Computed values

[AM05] Al₂BaSe₄ (Cccm): calculated band gap = 3.13 eV
[vdW-DF-C09] ZrSc₂N₃ (I4/mmm): calculated band gap = 0.00 eV
[r2SCAN] Al₃NiRu₂ (P-3m1), +1.5% isotropic strain within the (0001) plane: calculated band gap = 0.00 eV
[HSE06] MgBeSe₂ (I-42d): calculated band gap = 3.67 eV
[HSE06+D3(BJ)] PtMo₃S₇Te (P3m1): calculated band gap = 0.00 eV
[LDA] GaAl2N3 (P3m1), at 4.5 GPa: calculated band gap = 3.02 eV; vs lab value: GaAl2N3 (alloy, P63mc): band gap 4.87 eV (film, optical transmittance and reflectance)
[SCAN] Hf₄SiC₂P (P-6m2): calculated band gap = 0.00 eV
[HSE06] Be5STe4 (R3m), -1% biaxial strain in the (10-10) plane: calculated band gap = 2.30 eV
[HSE06] Cr₂SrC₂ (I4/mmm), -1% isotropic strain within the (001) plane: calculated band gap = 0.00 eV
[vdW-DF2] PtHfSe₂Te₂ (Cm): calculated band gap = 0.25 eV
[HLE16] Hg₃BeS₄ (I-42m), +0.5% isotropic strain within the (001) plane: calculated band gap = 1.55 eV
[r²SCAN+rVV10] Al₂Ga₄N₃P₃ (C222): calculated band gap = 0.00 eV
[HSE06] GaAlZn₄Ba₂Ge₂ (Amm2), using the Ba₂Zn₄AlGaSn₂ cell parameters: calculated band gap = 0.00 eV
[HSEsol] CuNiRhZr (Pmmm): calculated band gap = 0.00 eV
[MS0] RuTa₂ (I4/mmm): calculated band gap = 0.00 eV
[PBEsol] Zr₃Y (P4/mmm): calculated band gap = 0.00 eV
[vdW-DF-cx] Sc₂Hg₂Cu₂TeS₅ (P1): calculated band gap = 0.61 eV
[PBEsol] GaAl4NAs4 (Imm2), at 6 GPa: calculated band gap = 0.00 eV
[HSE06] CdZnSr₂Ba₂ (Amm2): calculated band gap = 0.00 eV
[HSE06] GaInP₂ (P-4m2), superlattice with a 4 + 4 repeat: calculated band gap = 1.82 eV; vs lab value: Ga0.5In0.5P (alloy, F-43m): band gap 1.98 eV
[WC] Co₂YGe₂ (I4/mmm), +1.5% isotropic strain within the (001) plane: calculated band gap = 0.00 eV
[optB86b-vdW] AlIn₃N₄ (R3m) (remark: doubtful: the gap is so narrow that the bands may be crossed or inverted): calculated band gap = 0.12 eV
[optPBE-vdW] Zr3S3SeTe2 (Cm): calculated band gap = 0.36 eV
[HSE06] LaAuOS (P4/nmm): calculated band gap = 1.33 eV
[TM] Ta4ZnGeC2 (P-6m2), on the lattice of V4ZnGeC2: calculated band gap = 0.00 eV
[DD-r²SCANH] K2NiF4-type SnBa₂O₄, +1.5% strain applied along the [100] axis: calculated band gap = 5.25 eV
[HSE06] InAlN2 (Pmn21), -1.6% uniaxial strain along [010]: calculated band gap = 2.29 eV; vs lab value: Al0.5In0.5N (alloy, wurtzite, P63mc): optical gap 2.56 eV (film, sputtered on sapphire, degenerate n-type 10^20-10^21 cm-3, Burstein-Moss shifted)
[TASK] Zn2LaInSi (I4mm): calculated band gap = 0.00 eV
[optB88-vdW] Al₃CuAs₂Te₂ (P-4m2), using the CuGa₃As₂Te₂ cell parameters: calculated band gap = 0.92 eV
[MS2] CaCP₂ (R-3m): calculated band gap = 0.93 eV
[HSE06] ZnMgTe₂ (Pmc2₁): calculated band gap = 2.56 eV
[HSE06] Al₂VTi₅C₄ (P-3m1): calculated band gap = 0.00 eV